Calculated properties

We ran the RPA on formation and cohesion (on r2SCAN's orbitals) on hexagonal ordered Sr0.5Ca0.5P [#189] and found that its cohesive energy E_coh from ACFDT-RPA is 3.66 eV per atom and its ΔEf^RPA is -1.21 eV per atom. When MoAlB MAB phase is calculated with the RPA on formation and cohesion (on r2SCAN's orbitals), the cohesive energy E_coh from ACFDT-RPA is 5.51 eV per atom and the ΔEf^RPA is -0.45 eV per atom. In experiments on MoAlB (Cmcm), the formation enthalpy is -132 kJ/mol (layered orthorhombic MoAlB, ceramic, 298 K, thermal analysis and calorimetry with literature data for MoB and Al). We ran the RPA on formation and cohesion (on r2SCAN's orbitals) on orthorhombic ordered CaTe0.8S0.2 [#71] and found that its cohesive energy E_coh from ACFDT-RPA is 3.90 eV per atom and its ΔEf^RPA is -1.96 eV per atom. When trigonal Mn2Co3Si [#164] is calculated with the RPA on formation and cohesion (on r2SCAN's orbitals), the cohesive energy E_coh from ACFDT-RPA is 3.91 eV per atom. We ran the RPA on formation and cohesion (on r2SCAN's orbitals) on Li2HgGeSe4 [I-42m] and found that its cohesive energy E_coh from ACFDT-RPA is 2.84 eV per atom and its ΔEf^RPA is -0.76 eV per atom. When L10-ordered MnGa is calculated with the RPA on formation and cohesion (on r2SCAN's orbitals), the cohesive energy E_coh from ACFDT-RPA is 2.82 eV per atom. When rhombohedral BaSn3S4 [#166] is calculated with the RPA on formation and cohesion (on r2SCAN's orbitals), the cohesive energy E_coh from ACFDT-RPA is 3.72 eV per atom. When hexagonal MnNiGa [P63/mmc] is calculated with the RPA on formation and cohesion (on r2SCAN's orbitals), the cohesive energy E_coh from ACFDT-RPA is 3.50 eV per atom. When Mn2Ga5 [P4/mbm] is calculated with the RPA on formation and cohesion (on r2SCAN's orbitals), the cohesive energy E_coh from ACFDT-RPA is 2.79 eV per atom. We ran the RPA on formation and cohesion (on r2SCAN's orbitals) on ScNi4Cu [F-43m] and found that its cohesive energy E_coh from ACFDT-RPA is 4.34 eV per atom and its ΔEf^RPA is -0.308 eV per atom. When Al2SbP [I-42d] is calculated with the RPA on formation and cohesion (on r2SCAN's orbitals), the cohesive energy E_coh from ACFDT-RPA is 3.66 eV per atom and the ΔEf^RPA is -0.53 eV per atom. We ran the RPA on formation and cohesion (on r2SCAN's orbitals) on trigonal NaRhTe2 [#164] and found that its cohesive energy E_coh from ACFDT-RPA is 3.47 eV per atom and its ΔEf^RPA is -0.69 eV per atom. When cubic MnCo [#221] is calculated with the RPA on formation and cohesion (on r2SCAN's orbitals), the cohesive energy E_coh from ACFDT-RPA is 3.33 eV per atom. We ran the RPA on formation and cohesion (on r2SCAN's orbitals) on ZrNi2ZnAl4 [I4/mmm] and found that its cohesive energy E_coh from ACFDT-RPA is 4.10 eV per atom. When trigonal SrMg2P2 [#164] is calculated with the RPA on formation and cohesion (on r2SCAN's orbitals), the cohesive energy E_coh from ACFDT-RPA is 3.36 eV per atom and the ΔEf^RPA is -1.17 eV per atom. We ran the RPA on formation and cohesion (on r2SCAN's orbitals) on orthorhombic CaNiIn2 [#63] and found that its cohesive energy E_coh from ACFDT-RPA is 3.06 eV per atom. We ran the RPA on formation and cohesion (on r2SCAN's orbitals) on Li2PbF6 [P-31m] and found that its cohesive energy E_coh from ACFDT-RPA is 3.66 eV per atom and its ΔEf^RPA is -2.53 eV per atom. We ran the RPA on formation and cohesion (on r2SCAN's orbitals) on orthorhombic Mn2Ir3Al [#65] and found that its cohesive energy E_coh from ACFDT-RPA is 5.56 eV per atom. We ran the RPA on formation and cohesion (on r2SCAN's orbitals) on spinel MnRh2O4 and found that its cohesive energy E_coh from ACFDT-RPA is 4.59 eV per atom. When NiBe4Zn [F-43m] is calculated with the RPA on formation and cohesion (on r2SCAN's orbitals), the cohesive energy E_coh from ACFDT-RPA is 3.23 eV per atom and the ΔEf^RPA is -0.21 eV per atom. We ran the RPA on formation and cohesion (on r2SCAN's orbitals) on monoclinic Li3BN2 and found that its cohesive energy E_coh from ACFDT-RPA is 4.16 eV per atom and its ΔEf^RPA is -0.92 eV per atom. In experiments on Li3BN2 (phase not stated), the formation enthalpy is -534.5 kJ/mol, or -0.9233 eV/atom (298 K, oxide melt solution calorimetry). When orthorhombic IrCu3 [#62] is calculated with the RPA on formation and cohesion (on r2SCAN's orbitals), the cohesive energy E_coh from ACFDT-RPA is 4.22 eV per atom and the ΔEf^RPA is 0.031 eV per atom. When orthorhombic CaSeO4 [#62] is calculated with the RPA on formation and cohesion (on r2SCAN's orbitals), the cohesive energy E_coh from ACFDT-RPA is 4.15 eV per atom and the ΔEf^RPA is -1.86 eV per atom. In the lab, CaSeO4 (phase not stated) shows a formation enthalpy of -265.25 kcal/mol (298 K). We ran the RPA on formation and cohesion (on r2SCAN's orbitals) on CaNi4In6 [P-6m2] and found that its cohesive energy E_coh from ACFDT-RPA is 3.24 eV per atom. When orthorhombic Ag2HfS3 [#64] is calculated with the RPA on formation and cohesion (on r2SCAN's orbitals), the cohesive energy E_coh from ACFDT-RPA is 4.24 eV per atom and the ΔEf^RPA is -0.90 eV per atom. When trigonal Ba2(BO3)Br [#164] is calculated with the RPA on formation and cohesion (on r2SCAN's orbitals), the cohesive energy E_coh from ACFDT-RPA is 5.53 eV per atom and the ΔEf^RPA is -2.99 eV per atom. When orthorhombic BaSCl [#71] is calculated with the RPA on formation and cohesion (on r2SCAN's orbitals), the cohesive energy E_coh from ACFDT-RPA is 4.19 eV per atom and the ΔEf^RPA is -2.29 eV per atom. We ran the RPA on formation and cohesion (on r2SCAN's orbitals) on orthorhombic ScZnAl [#71] and found that its cohesive energy E_coh from ACFDT-RPA is 3.18 eV per atom and its ΔEf^RPA is -0.422 eV per atom. We ran the RPA on formation and cohesion (on r2SCAN's orbitals) on monoclinic Mn2NbS6 [#12] and found that its cohesive energy E_coh from ACFDT-RPA is 3.93 eV per atom. We ran the RPA on formation and cohesion (on r2SCAN's orbitals) on monoclinic MgBe2Se3 [#9] and found that its cohesive energy E_coh from ACFDT-RPA is 3.62 eV per atom and its ΔEf^RPA is -1.14 eV per atom. We ran the RPA on formation and cohesion (on r2SCAN's orbitals) on tetragonal BaMg4Si3 [#123] and found that its cohesive energy E_coh from ACFDT-RPA is 2.93 eV per atom and its ΔEf^RPA is -0.35 eV per atom. We ran the RPA on formation and cohesion (on r2SCAN's orbitals) on rhombohedral Co4ZnSi3 [#146] and found that its cohesive energy E_coh from ACFDT-RPA is 4.23 eV per atom.